First-principles data

Q: What does r²SCAN give for Sn5Sb2Te8 (I4/mmm)?
A: The magnetic moment is 0.00 μB per atom.

Task: estimate the GGA-PBEsol result for V2AsSe (P2_1/m).
Answer: volume 14.9 Å³ per atom

Q: What does r²SCAN+rVV10 give for RbFeSe2 (C2/c)?
A: The bulk modulus is 20 GPa.

Task: estimate the the study of doping limits (r²SCAN, against HSE06's band edges) result for NbO(PO4) (P4/nmm).
Answer: p-type doping limit above the valence-band top 1.60 eV and n-type doping limit below the conduction-band bottom -0.78 eV

Q: What does r²SCAN give for the (331) surface of Pd2TiIn (Fm-3m)?
A: The work function is 4.04 eV.

Task: estimate the GGA-PBEsol result for a (13-3)-oriented surface of Ta5C3N3 (C2/m).
Answer: surface energy 1.55 J/m²

Q: What does r²SCAN+rVV10 give for Rh2Bi (P6_3/mmc)?
A: The shear modulus is 34 GPa and the Young's modulus is 95 GPa.

Q: What does r²SCAN give for the hydrogen interstitial in HoCoGa5 (P4/mmm) (remark: 4f moments left out)?
A: The binding energy of one added H atom is -0.61 eV, the volume that one added H atom takes up is 3.4 Å³ and the change of the cell's net moment with one H atom added is 0.00 μB.

Task: estimate the HSE result for CaMg3O4 (Cmmm).
Answer: calculated least direct gap 5.81 eV

Task: estimate the r²SCAN result for CuCr2Cl6 (Cm).
Answer: density 3.24 g/cm³, energy above competing phases 103 meV/atom, cohesive energy 3.33 eV/atom and states at Fermi level 0.56 per eV per atom

Q: What does r²SCAN give for Be3B2O3N2 (R3m)?
A: The calculated band gap is 6.72 eV.

Q: What does HSE give for Th2N2Te (P-3m1)?
A: The volume is 21.7 Å³ per atom.
When Th2N2Te (I4/mmm) is measured, the volume is 21.81 Å³/atom (diffraction).

Q: What does r²SCAN give for YAl15N16 (Pmm2)?
A: The energy above competing phases is 99 meV/atom.

Task: estimate the HSE result for RhPdAuIn2 (Amm2).
Answer: calculated band gap 0.00 eV

Task: estimate the r²SCAN result for ordered W0.875Mo0.125 (Im-3m).
Answer: density 18.06 g/cm³, energy above competing phases 8 meV/atom, cohesive energy 7.67 eV/atom and states at Fermi level 0.38 per eV per atom

Q: What does r²SCAN give for the (110) surface of Co2FeAl (Fm-3m) (remark: on (110), N next to Co and Fe, H to Fe)?
A: The barrier to splitting gaseous NH3 in r2SCAN is 0.30 eV, the barrier to splitting adsorbed NH3 in r2SCAN is 1.04 eV and the transition-state energy for splitting NH3 in r2SCAN is 0.3 eV.